DFT results

compound, space group, case, method, remark, conduction band minimum below the vacuum level [eV], experiment
ordered BiSbSe1.5Te1.5, #6, "nanosheet, 2 monolayers", PBEsol+D3, doubtful, 5.10, -
hafnium oxide, -, "film with its surfaces parallel to the (001) planes, ≈8-Å-thick layer", HSE06 hybrid DFT, -, 2.54, -
(100) ordered Ge0.5Si0.5O2 surface, #113, 8.6 Å thick film, HSE06@PBE, -, 5.06, -
3R-gallium selenide, -, "nanosheet, 1-layer", rev-vdW-DF2, -, 4.13, GaSe (phase not stated): electron affinity = 3.35 eV
(100) Mg3SSeTe surface, #44, 8.5 Å thick film, r2SCAN meta-GGA, -, 3.07, -
(11-20) ordered Al0.5Ga0.5As surface, #156, 16.0 Å thick film, DFT (PBEsol), -, 4.07, -
Lu2Si3N4O3, P-421m, "(100) surface, 11.4 Å film", DFT (PBE), -, 3.29, -
(11-20) ordered Ga0.5Al0.5N surface, #166, 7.3 Å thick film, rSCAN, -, 4.66, -
(10-10) wurtzite magnesium telluride surface, -, 15.8 Å thick film, HSE06@PBE, -, 3.07, -
(001) CsAgCl2 surface, #63, 5.8 Å thick film, HSE06@PBE, -, 2.30, -
HfPt3S3Se5, Pm, "sheet, 2 layers", HSE06 hybrid DFT, doubtful, 4.65, -
(110) cubic aluminum antimonide surface, -, 8.8 Å thick film, RPBE, -, 3.95, "electron affinity = 3.6 eV ((110) face, photoelectric threshold minus the band gap)"
MgO, Fm-3m, "(001) surface, 8.4 Å film", PBE+D3(BJ), -, 1.62, MgO (Fm-3m): electron affinity = 1 eV
(100) tetragonal strontium hafnate surface, -, 8.6 Å thick film, DFT (PBEsol), -, 2.32, -
tin monoxide, #31, "nanosheet, 4 monolayers", r²SCAN+D3(BJ), -, 3.34, "SnO (P4/nmm): electron affinity = 3.8 eV (printed film about 4 nm thick, UPS)"
monoclinic indium monoselenide, -, "nanosheet, 4 monolayers", HSE06@PBE, -, 3.94, "InSe (layered, R3m): electron affinity = 4.45 eV (few layers)"
wulfenite (lead molybdate), -, "(001) surface, 12.0 Å thick film", DFT (PBEsol), -, 4.48, -
(11-20) ordered Cd0.5Zn0.5Se surface, #156, 4.1 Å thick film, DFT (PBE), -, 3.54, -
cinnabar CdTe, P3121, "(10-10) surface, 17.0 Å film", HSE06@PBE, -, 3.76, CdTe (F-43m): electron affinity = 4.28 eV (p-type)
(010) ordered Sn0.5Si0.5O2 surface, #65, 13.0 Å thick film, DFT (PBE), -, 5.86, -
(10-10) w-boron nitride surface, #186, 8.9 Å thick film, DFT-LDA, -, 2.99, "BN (cubic, F-43m): electron affinity = -0.3 eV"
1T-hafnium disulfide, #164, "nanosheet, 1-layer", PBE0@PBE, -, 4.43, -
(100) ordered Hf0.5Zr0.5O2 surface, #119, 8.0 Å thick film, HSE06@PBE, -, 2.10, -
(11-20) SrLi4CTe surface, #160, 4.3 Å thick film, DFT (PBEsol), "doubtful: the cells may differ in a second way, such as a distortion that only some of them made, so their differences needn't come from the stated change", 2.60, -
(110) KNaSe surface, #216, 10.3 Å thick film, r2SCAN meta-GGA, -, 1.54, -
(11-20) CuPt-ordered GaP0.5As0.5 surface, -, 5.9 Å thick film, revPBE, -, 4.62, -
orthorhombic germanium selenide, -, "nanosheet, 3 monolayers", DFT-LDA, -, 3.92, GeSe (Pnma): electron affinity = 4.27 eV (ionisation energy less the band gap)
(11-20) ordered PbS0.5Se0.5 surface, #166, 4.2 Å thick film, revPBE, -, 3.01, -
epsilon-gallium telluride, -, "nanosheet, 3 monolayers", HSE06@PBE, -, 3.86, -
(001) rutile chromium dioxide surface, #136, 5.8 Å thick film, WC, -, 5.70, -
(010) SnMgO2 surface, #11, 5.3 Å thick film, HSE06@PBE, -, 2.83, -
Bi2Te3, R-3m, "sheet, 2 layers", r²SCAN+D3(BJ), -, 4.34, Bi2Te3 (R-3m): electron affinity = 5.2 eV